Computed values

CaNiSi3 (Cmmm, orthorhombic) was studied in DFT-r2SCAN, where its atomic volume equals 17 Å3/atom. BiGeTe3 (R-3, rhombohedral) was studied in vdW-DF-cx, where its atomic volume equals 33 Å3/atom. Within DFT-r2SCAN, Pd7Ag6 (R-3m) is found to have an atomic volume of 17 Å3/atom. In experiments on ZrSe3 (P21/m), the volume is 23.89 Å³/atom (diffraction). Within vdW-DF-cx, ZrSe3 (P2_1/m, monoclinic) is found to have an atomic volume of 23 Å3/atom.